Simulation summary

HLE17 predicts that Al2Ga4N5Sb (space group P3m1, #156) has a DOS within ~0.4 eV of E_F of 0.097 states/eV per atom.
r2SCAN meta-GGA gives ilmenite NiO3Ti (space group R-3, #148) (-1% uniaxial strain along [0001]) (remark: not the ground state) an atomic volume of 10 A^3/atom. Experimentally, unstrained NiO3Ti (R-3) has a volume of 10.08 Å³/atom (diffraction).
r2SCAN meta-GGA predicts that CuPt6Sb (space group Fm-3m, #225) (remark: without LO-TO splitting) has a top zone-centre optical mode of 195 cm^-1.
GFN1-xTB (tight binding) gives SiGe (space group Pmma) (at 3 GPa) an atomic volume of 22 A^3/atom.
rVV10 gives Se3TeZn4 (space group Pmm2, #25) (remark: without LO-TO splitting) a top zone-centre optical mode of 223 cm^-1.
DFT (PBEsol) predicts that C4HfZr3 (space group Pm-3m, #221) (on the lattice of HfNb3C4) has a bulk resistivity at room temperature of 9 μΩ·cm.
DFT (PBEsol) predicts that InMnGaF6 (space group P312) (+1.5% biaxial strain in the (0001) plane) has a maximum atom-resolved spin moment of 4.368 Bohr magnetons, a strain energy of 2.085 meV/atom and a half-trace of the in-plane stress tensor (compression negative) of 1.371 GPa.
r²SCAN+rVV10 gives Ga3Mn2Ru (space group P4/mmm, #123) a DOS within ~0.4 eV of E_F of 0.524 states/eV per atom, a spin polarisation of the electronic states near the Fermi level of -39.67 % and a maximum atom-resolved spin moment of 3.611 Bohr magnetons.